DFT results

Crystal & Symmetry & System & Method & Remark & Result & expt. \\
\hline
monoclinic BiBa2SbO6 & - & - & SevenNet-0 (machine-learned potential) & - & mean atomic volume 16 Å3/atom & volume = 15.54 Å³/atom (diffraction) \\
orthorhombic Co2Mn2ZrCa & No. 44 & (001) in-plane biaxial strain of +2%, no out-of-plane cell relaxation & DFT-PBEsol & - & mean NN distance 2.593 Å; shortest Zr–X distance (X in the first shell) 2.814 Å; longest Zr–neighbour distance in the first coordination sphere 3.123 Å & - \\
3R-WS2 & R3m & -2.25% biaxial strain in the (0001) plane & r2SCAN+D3(BJ) & without LO-TO splitting & ω_max(Γ) 450 cm⁻¹ & WS2 (P63/mmc): highest zone-centre phonon = 438 cm⁻¹ (at 300 K, by infrared reflectance, on a pressed pellet) \\
orthorhombic Zr2SiGe & No. 47 & with the lattice vectors of Ti2SiGe & DFT-PBE & doubtful & density of states at the Fermi energy 0.367 states/eV per atom & - \\